## orthorhombic lithium cuprate in Immm, No. 71
r2SCAN+rVV10 results
volume per atom: 9.6 A^3/atom
observed: volume 9.85 Å³/atom (diffraction)

## rhombohedral AsPa2Se in R-3m, No. 166
r²SCAN results
formation energy: -1.27 eV/atom

## cubic InNbO6Sr2 in Fm-3m, No. 225
r2SCANh results
magnetic moment: 0.00 Bohr magnetons per atom

## tetragonal Mn19O20Pb in I-4, No. 82
r2SCAN+U results
density: 4.83 g/cm3
formation energy with respect to competing phases: 26 meV/atom

## tetragonal BrNdTe in P4/nmm, No. 129
PBE results
formation energy: -1.58 eV/atom

## trigonal As2TiV in P-3m1, No. 164
r²SCAN results
volume per atom: 17.3 A^3/atom

## La3Re5Si7 in Pmm2
r²SCAN results
magnetic moment: 0.00 Bohr magnetons per atom

## monoclinic Na2O4TiZn in C2, No. 5
r²SCAN results
magnetic moment: 0.00 Bohr magnetons per atom